{"compound": "Nb2Pd3Se8", "space_group": "Pbam, orthorhombic", "system": "-2% biaxial strain in the (001) plane", "method": "HSE06@PBE", "calculated lowest direct band-gap energy E_dir [eV]": 1.171}
{"compound": "Al3ScN4", "space_group": "Cc, monoclinic", "method": "PBE", "average volume per atom [A^3/atom]": 12}
{"compound": "Sc2InGaAl2N6", "space_group": "P1", "method": "PW91", "orientationally averaged effective hole mass (harmonic average) [m0]": 0.628}
{"compound": "Sn2CO6", "space_group": "C222, orthorhombic", "method": "r2SCAN+D3(BJ)-ATM", "ΔEf [eV per atom]": -1.2}
{"compound": "MnCo6Pt", "space_group": "P4/mmm", "system": "+1.5% biaxial strain in the (100) plane", "method": "PBE+rVV10L", "largest atomic spin magnetic moment [Bohr magnetons]": 2.225}
{"compound": "MgZn2N2", "space_group": "P-3m1", "method": "PBE", "remark": "without LO-TO splitting", "ω_max(Γ) [cm^-1]": 418}
{"compound": "SiGe", "space_group": "P2_1/m, monoclinic", "system": "+2.4% biaxial strain in the (001) plane, other dimensions held", "method": "Tersoff (force field)", "ΔE vs. the undeformed cell [meV per atom]": 15.44, "average in-plane stress (tensile positive) [GPa]": 4.602}
{"compound": "CuCs2F4", "space_group": "I4/mmm, tetragonal", "system": "on the lattice of Cs2AgF4", "method": "optB88-vdW", "magnetic moment per atom [μ_B/atom]": 0.0}
{"compound": "LiZnAuSn", "space_group": "F-43m", "method": "r2SCAN+SOC", "average volume per atom [A^3/atom]": 17}
{"compound": "CuCaOS", "space_group": "Pmmm, orthorhombic", "method": "PW91", "average Fermi velocity [10⁵ m/s]": 6.266}
{"compound": "In2CS", "space_group": "P3m1, trigonal", "method": "PBEsol", "a [Å]": 3.790, "unit cell dimension c [Å]": 6.622, "ρ [g/cm^3]": 5.517, "mean nearest-neighbour (NN) spacing [Å]": 2.269, "smallest first-neighbour distance of sulfur [Å]": 2.547, "longest S–neighbour distance in the first coordination sphere [Å]": 2.747}
{"compound": "Ti2Pt2SiGe", "space_group": "P-4m2", "system": "-2.4% uniaxial strain along [100]", "method": "GW (G0W0 from PBEsol)", "calculated lowest direct band-gap energy E_dir [eV]": 1.133}
{"compound": "Ti3NbC4", "space_group": "Pmmm, orthorhombic", "method": "PBEsol", "longest Ti–neighbour distance in the first coordination sphere [Å]": 2.184}
{"compound": "ZrCo6SiGe5", "space_group": "P6mm, hexagonal", "system": "-3% biaxial strain in the (0001) plane", "method": "PBEsol", "average volume per atom [A^3/atom]": 12}
{"compound": "NiAgSrAs2", "space_group": "I-4m2, tetragonal", "system": "-1% biaxial strain in the (001) plane", "method": "MACE-MPA-0 (machine-learned potential)", "ΔE vs. the undeformed cell [meV per atom]": 1.097, "average in-plane stress (tensile positive) [GPa]": -0.886}
{"compound": "HfMoP2", "space_group": "P-3m1, trigonal", "system": "+1.2% uniaxial strain along [11-20]", "method": "PBE", "average DOS within approximately ±0.2 eV of the Fermi level [states/eV per atom]": 0.424, "ΔE vs. the undeformed cell [meV per atom]": 1.245, "uniaxial stress (tension positive) [GPa]": 2.145}
{"compound": "V2Zr2GeSi", "space_group": "P4mm, tetragonal", "method": "PET-OMat-S (machine-learned potential)", "single-crystal elastic constant C44 [GPa]": 90.59, "polycrystalline Poisson's ratio ν (Hill average)": 0.341}
{"compound": "HfGeSi2O8", "space_group": "I-4m2, tetragonal", "method": "SevenNet-0 (machine-learned potential)", "average volume per atom [A^3/atom]": 10}
{"compound": "KSb2", "space_group": "Fd-3m", "method": "PET-OMAD-S (machine-learned potential)", "ΔEf [eV per atom]": -0.3}
{"compound": "Sn2Si4C5Ge", "space_group": "Pm, monoclinic", "method": "PBE", "a [Å]": 5.907, "unit-cell edge length b [Å]": 3.327, "unit cell dimension c [Å]": 8.467, "ρ [g/cm^3]": 4.815, "mean nearest-neighbour (NN) spacing [Å]": 1.975, "conventional unit cell angle β [°]": 91.09}
{"compound": "PtHfS2Se2", "space_group": "Pm, monoclinic", "system": "+3% shear strain between [010] and [100]", "method": "PBE+D3(BJ)", "ΔE vs. the undeformed cell [meV per atom]": 0.878, "τ [GPa]": 0.438}
{"compound": "NbScSr3O7", "space_group": "I4mm, tetragonal", "method": "PBEsol", "ΔEf [eV per atom]": -3.1}
{"compound": "NiFePBr", "system": "sheet, +1.6% uniaxial strain in its plane, at right angles to a shortest lattice vector", "method": "PBEsol", "softest optical mode frequency at q = 0 (negative if unstable) [cm^-1]": 92.11}
{"compound": "demicheleite-(I) (BiSI)", "space_group": "Pnma, orthorhombic", "system": "-4.5% uniaxial strain along [100], other dimensions held", "experiment": "unstrained BiSI (Pnma): smallest direct gap 1.63 eV (room-temperature photoluminescence peak)", "method": "r2SCAN+rVV10", "calculated lowest direct band-gap energy E_dir [eV]": 2.016}